Computed values

When Mn5As4 (P-43m, no. 215) is calculated with r2SCAN, the E_form is -0.32 eV/atom.
In experiments on Ca3Fe2Si3O12 (Ia-3d), the volume is 10.98 Å³/atom (350 K, diffraction). When Ca3Fe2Si3O12 (Ia-3d, no. 230) is calculated with r2SCAN+U, the volume per atom is 11.0 Å³/atom.
Measurements on LaTa3O9 (perovskite) find a band gap of 3.87 eV. When LaTa3O9 (Pnma, no. 62) is calculated with HSE06, the calculated energy gap is 4.33 eV.
We ran HSE06 on Ir2(SO4)3 (iridium(III) sulfate) (P2_1/c, no. 14) and found that its calculated direct gap Eg^dir is 3.80 eV, its calculated Eg^SOC is 3.73 eV, its crystal density is 5.48 g/cm^3 and its energy relative to competing phases is 12 meV/atom.